Simulation summary

Q: What does r²SCAN give for Ru3RhCo6 [P3m1] (+1.5% uniaxial strain along [1-100]) (remark: doubtful)?
A: The DOS near EF (about ±0.2 eV) is 0.946 states/eV per atom, the E(ε) − E(0) is 2.388 meV per atom and the longitudinal stress in uniaxial tension (+) or compression (−) is 4.304 GPa.

Q: What does PET-OMAD-S (machine-learned potential) give for 2H-LiTaS2 [P6_3/mmc, hexagonal] (-0.5% uniaxial deformation along [1-100])?
A: The mean atomic volume is 15.2 Å³/atom.

Q: What does GGA-PBEsol give for Ba2CoWO6 [Fm-3m]?
A: The mean atomic volume is 12.9 Å³/atom.
Measurements on it find a volume of 13.33 Å³/atom (diffraction).

Q: What does GGA-PBEsol give for CdRhSi2 [P4/nmm, tetragonal] (in the unit cell of ZnRhSi2)?
A: The DOS near EF (about ±0.2 eV) is 0.272 states/eV per atom.

Task: estimate the SG4 result for Sr4In4AsP3 [Pm, monoclinic].
Answer: DOS near EF (about ±0.4 eV) 0.223 states/eV per atom

Q: What does GGA-PBEsol give for Au2MgSiS3Se [Cm, monoclinic]?
A: The directionally averaged hole effective mass (harmonic mean) is 0.459 m_0, the VRH shear modulus G is 17.45 GPa, the Hill-averaged Young's modulus is 47.25 GPa, the median optical transition energy is 4.480 eV and the Poisson's ratio from the Hill-averaged bulk and shear moduli is 0.354.

Q: What does optB88-vdW give for NbIr3 [Pm-3m, cubic]?
A: The mean atomic volume is 15.1 Å³/atom.
When it is measured, the volume is 14.72 Å³/atom (diffraction).

Q: What does r²SCAN give for BaAl2Hf2O8 [P-3, trigonal]?
A: The B0 is 73 GPa.

Q: What does GGA-PBEsol give for Au6Ge5 [C2/m, monoclinic]?
A: The DOS near EF (about ±0.4 eV) is 0.346 states/eV per atom.

Task: estimate the HSE result for Rb2NaCrI6 [P-3m1].
Answer: magnetic moment 0.30 Bohr magnetons per atom

Task: estimate the rev-vdW-DF2 result for TaSn2S3Se3 [P3m1].
Answer: computed electronic band gap 0.00 eV

Q: What does LDA give for SrNb2Se6 [P-31m, trigonal]?
A: The electron effective mass m* is 0.65 m_0.

Task: estimate the HSE result for C5Cl3MnO5Sn [P2_1/c, monoclinic] ((001)-plane biaxial strain: +2%).
Answer: computed direct band gap 4.679 eV and directionally averaged hole effective mass (harmonic mean) 6.136 m_0

Task: estimate the GGA-PBEsol result for Cd4ScAlO7 [P6_3/mmc, hexagonal] (in the unit cell of Zn4ScAlO7).
Answer: electron effective mass m* 0.25 m_0

Task: estimate the PET-MAD-S 1.6 (machine-learned potential) result for ZnTiGa2 [P4/mmm, tetragonal].
Answer: mean atomic volume 14.9 Å³/atom

Task: estimate the GGA-PBEsol result for ZrIrNiSn [R3m, rhombohedral] (+2.4% strain along [11-20], no Poisson relaxation) (remark: doubtful: the cells may differ in a second way, such as a distortion that only some of them made, so their differences needn't come from the stated change).
Answer: d_min(Zr–first shell) 2.738 Å